## TaVC2 (P-6m2)
DFT-PBEsol results
electronic DOS in a window of about ±0.2 eV centered on the Fermi energy: 0.961 states/eV per atom
average Fermi velocity: 2.760 10⁵ m/s
Hill-averaged shear modulus G$_H$: 126.1 GPa
VRH Young's modulus: 332.0 GPa
elastic tensor component C$_{11}$: 499.4 GPa
elastic tensor component C$_{12}$: 187.8 GPa

## zinc-blende indium monophosphide (F-43m)
DFT-PBEsol results
cell volume per atom: 25.4 Å3/atom
observed: volume = 25.27 Å³/atom (diffraction)